Simulation summary

[r2SCAN] eta-Hf3N2 in R-3m: mean atomic volume = 13.9 Å³/atom
[r2SCAN] Ni4Cu3Si in I4/mmm: mean atomic volume = 10.8 Å³/atom
[r2SCAN] TiMo in Pm-3m: mean atomic volume = 15.7 Å³/atom
[r2SCAN] fcc Al: mean atomic volume = 15.9 Å³/atom [experiment: volume = 16.41 Å³/atom (diffraction)]
[r2SCAN] Sc6Sn2O in P-3m1: mean atomic volume = 19.9 Å³/atom
[r2SCAN] NaUN2 in R-3m: mean atomic volume = 15.1 Å³/atom
[r2SCAN] Ba3Ta4O12 in Im-3m: mean atomic volume = 13.9 Å³/atom
[r2SCAN] Ca2LaAu3 in P21/m: mean atomic volume = 26.1 Å³/atom
[r2SCAN] Ti2GaN in P63/mmc: mean atomic volume = 12.9 Å³/atom
[r2SCAN+rVV10] Sc4SbTe4 in C2/m: mean atomic volume = 27.5 Å³/atom
[r2SCAN] Sc2Ti4O9 in P-3c1: mean atomic volume = 10.8 Å³/atom
[r2SCAN+rVV10] Dy3FeGe3 in C2/m: mean atomic volume = 20.6 Å³/atom